[SG4] Na6AsPS8 (Pm): calculated smallest direct gap = 2.245 eV
[HSE06+D3] 3R-S2W, +1% [1-100] uniaxial strain: calculated smallest direct gap = 2.349 eV, energy relative to the unstrained cell = 1.019 meV/atom, uniaxial stress, positive in tension = 2.410 GPa [measured: unstrained S2W (3R, R3m): smallest direct gap = 2.06 eV (77 K, A exciton transition energy, exciton binding not added)]
[CAM-B3LYP] ordered CdSe0.2Te0.8 (I-4m2, tetragonal): calculated smallest direct gap = 3.694 eV, shear modulus (Hill average) = 17.55 GPa, Young's modulus (Hill average) = 46.44 GPa, elastic constant C11 = 71.73 GPa, elastic constant C12 = 23.18 GPa, elastic constant C13 = 36.42 GPa [measured: CdSe0.2Te0.8 (alloy, F-43m): band gap = 1.43 eV (photoluminescence)]
[WC] Bi3SbTe3 (P21/m, monoclinic): calculated smallest direct gap = 0.587 eV
[HSE06] 3R-CuLaO2, (10-10) biaxial strain, ε∥ = +1.6%, ε⊥ = 0: calculated smallest direct gap = 4.000 eV, energy relative to the unstrained cell = 7.208 meV/atom, mean in-plane stress, positive in tension = 3.862 GPa
[rev-vdW-DF2] S4Se2Sn2Zr (C2/m, monoclinic), (001) biaxial strain, ε = +1.5% (remark: doubtful: the gap is so narrow that the bands may be crossed or inverted): calculated smallest direct gap = 0.173 eV
[LDA] AgF2H (R-3m, rhombohedral), (0001) biaxial strain, ε = +2%: calculated smallest direct gap = 1.216 eV
[r2SCAN0] O2Si (Ama2, orthorhombic): calculated smallest direct gap = 8.557 eV [measured: O2Si (P42/mnm): optical gap = 8.75 eV (single crystal, 290 K, optical absorption threshold)]
[PBEsol] rhombohedral BaBiO3, -3% uniaxial deformation along [0001], cell otherwise fixed: calculated smallest direct gap = 0.989 eV
[PBE0@PBE] InGa2AlAs4 (Pm), -1.5% uniaxial strain along [100]: calculated smallest direct gap = 1.725 eV
[HSE06+D3(BJ)] BiO12Sb7 (P1, triclinic): calculated smallest direct gap = 3.290 eV
[LDA] Ca2HgO3 (P-3m1, trigonal): calculated smallest direct gap = 1.580 eV
[DD-r2SCANH] tetradymite-type Bi2SeTe2 (R-3m, rhombohedral), +1.5% [1-100] uniaxial strain: calculated smallest direct gap = 0.567 eV [measured: unstrained Bi2SeTe2 (kawazulite, rhombohedral tetradymite-type, R-3m): band gap = 0.28 eV (295 K, infrared transmission)]
[HSE06] Ba2MgO6Se (Fm-3m, cubic): calculated smallest direct gap = 2.598 eV, median energy of the optical transitions = 11.31 eV
[HSE06+D3] C10H2F4O2Te (P-1, triclinic): calculated smallest direct gap = 3.706 eV
[r²SCAN] Al3BGaN5 (R3m, rhombohedral), fixed InAl3BN5 cell: calculated smallest direct gap = 3.067 eV